First-principles data

## La2RhGe2 (C2/m)
r²SCAN results
DOS(E$_F$): 0.70 per eV per atom

## Mg5NiPd6 (Immm)
r²SCAN results
Ni 3d contribution to N(E$_F$) in states per eV per Ni atom: 1.28
Pd 4d contribution to N(E$_F$) in states per eV per Pd atom: 0.19

## La3Mg7Sn4 (C2/m)
r²SCAN results
bulk resistivity times mean free path along the axis where the product is largest: 65.2 ×10⁻¹⁶ Ω m²

## Sr$_5$LaIn$_6$ (Cmmm)
r²SCAN results
volume-specific absorption cross-section σ$_{abs}$/V of a small sphere in H₂O (400–700 nm): 24 μm²/μm³
volume-specific absorption cross-section σ$_{abs}$/V of a small sphere in H₂O (700–1350 nm): 6.8 μm²/μm³

## Rb2Na2OsO6 (C2/m)
r²SCAN results
average Bader volume of Rb: 24.3 Å³
average Bader volume of Na: 8.4 Å³
average Bader volume of Os: 8.9 Å³
average Bader volume of O: 16.3 Å³

## ScGaO$_3$ (P6$_3$/mmc)
r²SCAN results
second-order elastic constant C$_{11}$: 321 GPa
second-order elastic constant C$_{12}$: 158 GPa
second-order elastic constant C$_{13}$: 146 GPa
second-order elastic constant C$_{33}$: 293 GPa
second-order elastic constant C$_{44}$: 115 GPa

## MgTi$_3$O$_6$ (R$\bar{3}$)
r2SCAN+U results
ratio of bulk modulus to shear modulus: 1.72
longitudinal speed of sound: 8.24 km s⁻¹
transverse sound velocity: 4.72 km s⁻¹
average sound velocity: 5.24 km s⁻¹
Debye temperature θ$_D$: 704 K
minimum phonon thermal conductivity: 2.0 W m⁻¹ K⁻¹

## K2PdCl4F2 (I4/mmm)
r²SCAN results
VB1–VB2 splitting: 0.26 eV

## MgHf$_2$In$_5$ (Pbam)
r²SCAN results
bulk resistivity times mean free path along the axis where the product is largest: 19.3 ×10⁻¹⁶ Ω m²

## SrZn$_2$GaAl (I4mm)
r²SCAN results
⟨ε$_2$^inter⟩ (800–2500 nm): 19

## CuTaS$_3$ (P2$_1$/m)
r2SCAN+rVV10 shifted to the HSE06 gap results
computed absorption threshold measured from the band-gap energy: 0.15 eV
direct absorption onset at α = 10 μm⁻¹: 1.35 eV
589 nm absorption coefficient due to k-conserving transitions: 17 per μm
maximum theoretical PV efficiency for a 0.5-micrometer-thick absorber (direct absorption only): 24.4 %

## Mg$_2$Ir$_2$B (Immm)
r²SCAN results
Bader partial charge averaged over Mg sites: 1.60 e
Bader partial charge averaged over Ir sites: -1.65 e
Bader partial charge averaged over B sites: 0.11 e

## ScNiGa3 (Pnma)
r²SCAN results
wavelength of the reflectance dip: 530 nm
reflectance at the dip: 49 %

## CeSeBr (P2$_1$/c)
r2SCAN+rVV10 results
average Bader volume of Ce: 21.2 Å³
average Bader volume of Se: 35.6 Å³
average Bader volume of Br: 37.3 Å³

## C10H18N2O7Zn (P-1)
r2SCAN+SOC results
spin splitting ΔE$_{VB}$: 0.00 meV
VB spin-splitting coefficient α: 0.00 eV Å
magnitude of the conduction-band spin splitting: 0.00 meV
CB spin-splitting coefficient α: 0.00 eV Å

## Zn2SiO4-III (Pnma)
r2SCAN shifted to the HSE06 gap results
index of refraction for a-polarized light (589 nm): 1.69
refractive index for 589 nm light polarised parallel to the b-axis: 1.71
refractive index along the c axis at 589 nm: 1.70
lab value: Zn2SiO4 (R-3): refractive index 1.719 (powder, at 589 nm, along c, grain immersion in white light); Zn2SiO4 (willemite, R-3): refractive index 1.696 (at 589 nm, in the basal plane)